Simulation summary

Formula & Space group & measured & Method & Result \\
\hline
PdFe3As8 & P2/m, #10 & - & r²SCAN & magnetisation 0.009 T; spin polarisation at Fermi level 47 % \\
TlTi3N & Pm-3m, #221 & - & r²SCAN & field gradient Vzz (Ti) -9.28 ×10²¹ V/m²; field gradient's asymmetry (Ti) 0.00; quadrupole coupling size (Ti) 55.4 MHz; highest NQR line (Ti) 11.9 MHz; field gradient Vzz (Tl) -0.96 ×10²¹ V/m²; field gradient's asymmetry (Tl) 0.00 \\
PuNp3K4S8 & R-3m, #166 & - & r²SCAN+rVV10 & hole mass (in the ab plane) 0.63 m_e; hole mass (along c) 40 m_e \\
TaCu3TeSe2S & Cm, #8 & - & r²SCAN shifted to the HSE06 gap & refractive index at 589 nm (at 41° from a) 2.88; refractive index at 589 nm (along b) 2.93; refractive index at 589 nm (at 43° from c) 3.02 \\
Sn2InMg & P4/mmm, #123 & - & r²SCAN & width of hyperbolic range 0.00 eV; mean interband ε2 from 800 to 2500 nm 54 \\
As10Te3 & R-3m, #166 & - & r²SCAN+rVV10 & electrons per atom (filled shells, As 4s) 1.8; band centre from the Fermi level (filled shells, As 4s) -11.25 eV; electrons per atom (filled shells, As 4p) 3.2; band centre from the Fermi level (filled shells, As 4p) -4.27 eV; electrons per atom (filled shells, Te 5s) 1.9; band centre from the Fermi level (filled shells, Te 5s) -11.75 eV \\
GaNi12Sb3 & P4/mmm, #123 & - & r²SCAN & states at the Fermi level per eV per atom of its element (Ni 3d) 0.57; states at the Fermi level per eV per atom of its element (Ga 4s) 0.012; states at the Fermi level per eV per atom of its element (Ga 4p) 0.12; states at the Fermi level per eV per atom of its element (Sb 5s) 0.014; states at the Fermi level per eV per atom of its element (Sb 5p) 0.39 \\
Ti3Nb2Ge3 & P63/mcm & - & r²SCAN & electrons per atom (filled shells, Ge 4p) 3.1; band centre from the Fermi level (filled shells, Ge 4p) -3.37 eV \\
ordered Ba0.5Sr0.5F & R-3m, #166 & - & r²SCAN & quadrupole coupling size (Sr) 53.3 MHz; highest NQR line (Sr) 8.89 MHz; field gradient Vzz (F) -0.45 ×10²¹ V/m²; field gradient's asymmetry (F) 0.00 \\
RbAg2F7 & C2/c & - & r²SCAN & mean Bader charge (Rb) 0.94 e; mean Bader charge (Ag) 1.54 e; mean Bader charge (F) -0.57 e \\
As2O2Cl6 & P21/c & - & r²SCAN+rVV10 & bulk over shear modulus 1.52; longitudinal sound speed 2.74 km/s; transverse sound speed 1.62 km/s; mean sound speed 1.79 km/s; Debye temperature 188 K; minimum lattice thermal conductivity 0.41 W/(m K) \\
Al3Co2Y & P6/mmm, #191 & - & r²SCAN & nearest neighbours (Co–Al) 2.46 Å; nearest neighbours (Y–Co) 2.82 Å \\
SrNi2Sn2 & P4/nmm & - & r²SCAN & plasma frequency 4.41 eV; rms Fermi velocity 5.33 ×10⁵ m/s; resistivity times mean free path 13.8 ×10⁻¹⁶ Ω m²; lowest plasma frequency 3.17 eV; highest plasma frequency 4.91 eV; resistivity times mean free path along best axis 10.8 ×10⁻¹⁶ Ω m² \\
VCs2Te2Se & C2/m, #12 & - & r²SCAN+rVV10 shifted to the HSE06 gap & refractive index at long wavelengths 2.28; electronic permittivity 5.19; refractive index at 589 nm 2.71; birefringence at long wavelengths 0.364; birefringence at 589 nm 0.925; onset of direct absorption at 1 per μm 1.89 eV \\
C10H12N4O5S2Zn & C2/c, #15 & - & r²SCAN+rVV10 & electrons per atom (filled shells, Zn 3d) 10; band centre from the valence band top (filled shells, Zn 3d) -5.30 eV; electrons per atom (filled shells, C 2p) 2.4; band centre from the valence band top (filled shells, C 2p) -5.83 eV; electrons per atom (filled shells, O 2p) 4.8; band centre from the valence band top (filled shells, O 2p) -4.33 eV \\
Al2Ga3La2 & Cmcm, #63 & - & r²SCAN & reflectance (450 nm) 58 %; reflectance (550 nm) 59 %; reflectance (633 nm) 60 %; reflectance (650 nm) 60 % \\
Pd2PuCaP2 & P-3m1, #164 & - & r²SCAN & nearest neighbours (Pd–P) 2.41 Å; nearest neighbours (Pu–P) 3.02 Å; nearest neighbours (Ca–Pd) 3.08 Å \\
RuRb6F12 & R-3, #148 & - & r²SCAN & site moments (Ru) 1.63 μB \\
Pt4Sr2GeAs3 & P-4m2, #115 & - & r²SCAN & mean Bader charge (Sr) 1.44 e; mean Bader charge (Pt) -0.77 e; mean Bader charge (Ge) 0.33 e; mean Bader charge (As) -0.04 e \\
Pu3YTe4 & Cmmm, #65 & - & r²SCAN+rVV10 & nearest neighbours (Y–Te) 3.09 Å; nearest neighbours (Pu–Te) 3.13 Å \\
Al2O3 & Pm & Al2O3 (R-3c): band gap = 8.8 eV; Al2O3 (phase not stated): band gap = 8.8 eV (approximate) & HSE06 & calculated least direct gap 6.33 eV; calculated band gap with spin-orbit coupling 6.27 eV \\
BaMnVF7 & C2/c & - & r²SCAN+U & energy of formation -3.42 eV/atom \\
In3AgRh2Y3 & P-62m, #189 & - & r²SCAN & colour CIELAB (L*) 78; colour CIELAB (a*) -1; colour CIELAB (b*) 2; colour CIELAB (C*) 2 \\
Ga4Pd3La & P4/mmm, #123 & - & r²SCAN & states at the Fermi level per eV per atom of its element (La 5d) 0.82; states at the Fermi level per eV per atom of its element (La 4f) 0.10; states at the Fermi level per eV per atom of its element (Pd 4d) 0.22; states at the Fermi level per eV per atom of its element (Ga 4s) 0.062; states at the Fermi level per eV per atom of its element (Ga 4p) 0.42 \\